| Compound | Space group | Case | Theory | Result | experiment |
|---|---|---|---|---|---|
| V2SbI | No. 187 | - | DFT (r2SCAN) | maximum atomic magnetic moment μ_max 2.49 Bohr magnetons; spontaneous magnetization 0.00 T; ferromagnetic stabilization energy relative to the lowest competing magnetic order -201 meV per magnetic atom | - |
| GdH3 | No. 225 | - | DFT (r2SCAN) | maximum atomic magnetic moment μ_max 6.85 Bohr magnetons; spontaneous magnetization 2.28 T; abs((N_↑ − N_↓)/(N_↑ + N_↓)) at EF 88 %; ferromagnetic stabilization energy relative to the lowest competing magnetic order 6 meV per magnetic atom | - |
| NaLaO2 | Pmmn | - | DFT (PBEsol) | ΔEf -2.7 eV/atom | - |
| MnRb2ClF4 | No. 123 | - | hybrid DFT (HSE06) | calculated min. direct gap 4.02 eV; density 2.74 g/cm³ | - |
| ReK2Cl4F2 | No. 139 | - | DFT (r2SCAN) | density 3.44 g/cm³; ΔE vs. competing phases 30 meV atom⁻¹; cohesive energy 3.75 eV/atom | - |
| KSiB2 | No. 139 | - | DFT (r2SCAN) | density 2.02 g/cm³; cohesive energy 4.52 eV/atom | - |
| Cs2BiCuCl6 | R-3m | - | r2SCAN+rVV10 | density 4.34 g/cm³; ΔE vs. competing phases 19 meV atom⁻¹; cohesive energy 3.22 eV/atom | - |
| spinel CdY2Se4 | - | gap: G0W0, wavelength: 589, thickness: 500 | r2SCAN+rVV10 | calculated EP at the smallest direct gap 1.48 eV | - |
| CoSr2O4 | No. 139 | - | hybrid DFT (HSE06) | calculated E_gap 0.0 eV | - |
| FeGe2S5 | Ccc2 | - | DFT (r2SCAN) | maximum atomic magnetic moment μ_max 3.14 Bohr magnetons; spontaneous magnetization 0.00 T; ferromagnetic stabilization energy relative to the lowest competing magnetic order -48 meV per magnetic atom | - |
| ZnMn4O5 | P3m1 | - | r2SCAN+U | density 4.64 g/cm³; ΔE vs. competing phases 32 meV atom⁻¹; electronic DOS g(EF) 0.01 per eV per atom | - |
| MoF4 | Fmmm | - | r2SCAN+U | maximum atomic magnetic moment μ_max 1.03 Bohr magnetons; spontaneous magnetization 0.00 T | - |
| C-type CrP3O9 | - | - | r2SCAN+U | V/N 12 Å3/atom | volume 11.86 Å³/atom (293 K, diffraction) |
| Al3PtGd | No. 107 | - | DFT (r2SCAN) | ΔEf -0.9 eV/atom | - |
| HfCu2Te3 | No. 12 | - | DFT (r2SCAN) | calculated E_gap 0.2 eV | - |
| VTi2Sb | No. 131 | - | DFT (r2SCAN) | V/N 17 Å3/atom | - |